intermetallic ScHf<sub>5</sub> [Cm, No. 8], under 1 GPa pressure by hybrid DFT (HSE06) => cell volume per atom 23 Å3/atom
powellite (calcium molybdate) by vdW-DF-cx => bulk modulus K 82 GPa [lab value: bulk modulus 82 GPa (high-pressure X-ray diffraction)]
cinnabar-type mercury selenide [P3<sub>2</sub>21, No. 154], +1.2% shear, axes [11-20] and [1-100] by rev-vdW-DF2 (remark: doubtful: two programs disagree under rev-vdW-DF2) => hole effective mass (harmonic mean over directions) 1.550 mₑ [lab value: unstrained HgSe (zinc blende, F-43m): hole mass 0.78 m_e]
intermetallic FePd<sub>2</sub>PtNi<sub>4</sub> [Pmmm, No. 47] by r²SCAN+rVV10 (remark: doubtful: it includes the strain energy of another functional's geometry) => heat of formation -0.1 eV atom⁻¹
antimony pentachloride [P2<sub>1</sub>/c, No. 14] by optPBE-vdW => electron effective mass 0.94 mₑ
calcium palladium silicide (CaPdSi) [P2<sub>1</sub>/c, No. 14] by DFT (r2SCAN) => heat of formation -0.8 eV atom⁻¹
intermetallic Ca<sub>8</sub>Li<sub>6</sub>AlCd [Cmmm, No. 65] by SevenNet-l3i5 (machine-learned potential) => bulk modulus K 21 GPa
Hf6VSb2 [P-62m], +3.6% shear strain between [1-100] and [0001] by DFT (r2SCAN) => calculated bandgap 0.0 eV